First-principles data

## 3R-WS2 in R3m, rhombohedral, freestanding sheet, 4 layers
PBE results
theoretical E_gap: 1.1 eV
observed: WS2 (R3m): band gap = 2.38 eV (nanostructure, 1 layer, 295 K, scanning tunnelling spectroscopy)